Simulation summary

We ran HSE06 on Ga2Ir in #189 and found that its volume per atom is 14.8 Å^3/atom. When Ga2Ir (Cmcm) is measured, the volume is 15.32 Å³/atom (diffraction). When Bi4CdSn2Zn in #82 (at p = 4.5 GPa) is calculated with r2SCAN, the unit cell dimension a is 6.415 Å, the c lattice constant is 12.89 Å, the density ρ is 7.833 g/cm^3, the average distance from each atom to its closest neighbor is 2.713 Å and the ⟨d⟩ from the Bi site to its 4 NNs is 2.785 Å. We ran TASK on LaAgCdSb2 in P3m1 and found that its calculated E_g is 0.91 eV. We ran HSE06 on CdMgSTe in #6 (sheared by +5.4% between the [001] and [010] axes) and found that its calculated smallest valence-to-conduction band gap at the same k-point is 1.866 eV, its elastic strain energy is 3.278 meV atom⁻¹ and its shear stress is 0.654 GPa. When AlCsSi in #187 is calculated with GAM, the bulk elastic modulus is 31 GPa. We ran HSEsol on B4HfZr3 in #8 and found that its N(E) within ~0.2 eV of E_F is 0.413 states/eV per atom. When Sr4ZnIn in P4/mmm (+2.4% uniaxial strain along [001]) is calculated with LDA, the volume per atom is 33.7 Å^3/atom. When Al3Ru2 in #139 (sheared by +1.12% between the [100] and [001] axes) is calculated with HSE06, the lowest zone-centre optic mode frequency (negative when imaginary) is 149.1 cm-1. We ran SevenNet-0 (machine-learned potential) on VNb6In in Pm-3 and found that its lowest zone-centre optic mode frequency (negative when imaginary) is 79.32 cm-1. We ran LDA (VWN)+SOC on PtZn2 in #164 and found that its N(E) within ~0.2 eV of E_F is 0.405 states/eV per atom. When Cl6Cs2InLi in #164 is calculated with r2SCAN, the mean electronic dielectric constant ε_∞ is 2.751, the long-wavelength refractive index n_∞ averaged over polarisation directions is 1.659 and the linear birefringence (e-ray index minus o-ray index) is 0.009. We ran DD-RSH-CAM on K2O in #62 and found that its calculated smallest valence-to-conduction band gap at the same k-point is 5.465 eV. We ran PBEsol on BaBiO6Sb in #149 (remark: doubtful) and found that its orientationally averaged effective hole mass (harmonic average) is 4.409 mₑ. We ran BEEF-vdW on BiPb4 in #164 and found that its volume per atom is 33.3 Å^3/atom. When LiPd2V in #123 is calculated with mBEEF, the N(E) within ~0.2 eV of E_F is 0.782 states/eV per atom and the average v_F is 3.864 10⁵ m/s. When Cu4P in I4/m is calculated with HSE06, the bulk elastic modulus is 126 GPa. We ran r2SCAN on SiZr5 in #155 (remark: without LO-TO splitting) and found that its maximum zone-center phonon frequency (no LO-TO splitting) is 316 cm-1. We ran PBEsol on CaMo2O8Pb in #82 and found that its isotropic aggregate V_P is 4.559 km s⁻¹, its transverse elastic wave velocity in the polycrystal is 2.328 km s⁻¹ and its Debye characteristic temperature from elastic data is 323.9 K. We ran LDA on In2SeTe in #8 and found that its calculated smallest valence-to-conduction band gap at the same k-point is 0.784 eV. When B2CaHfO6 in #167 ((0001) biaxial strain, ε = -1.2%) is calculated with r2SCAN, the unit cell dimension a is 4.843 Å, the c lattice constant is 33.11 Å, the density ρ is 4.981 g/cm^3, the average distance from each atom to its closest neighbor is 1.544 Å, the smallest first-neighbour distance of boron is 1.372 Å and the longest B–X distance (X = first-shell neighbor) is 1.372 Å. We ran PET-MAD-S 1.6 (machine-learned potential) on BiNbSi in #129 and found that its elastic stiffness constant C44 is 98.69 GPa, its Hill-averaged Poisson ratio is 0.251, its isotropic aggregate V_P is 4.649 km s⁻¹, its transverse elastic wave velocity in the polycrystal is 2.679 km s⁻¹ and its Debye characteristic temperature from elastic data is 328.6 K. When BaCu3O4 in #65 (+3% uniaxial strain parallel to [001]) is calculated with LDA, the calculated E_g is 0.00 eV. We ran PBEsol on Cd2SSe4Zn3 in #160 ((11-20) biaxial strain, ε = -3%) and found that its elastic strain energy is 13.92 meV atom⁻¹ and its average of the two in-plane principal stresses (tension taken as positive) is -3.082 GPa. We ran LDA on h-BN in #194 (uniaxial [1-100] strain of +1.5%, laterally clamped) and found that its lowest zone-centre optic mode frequency (negative when imaginary) is 30.41 cm-1.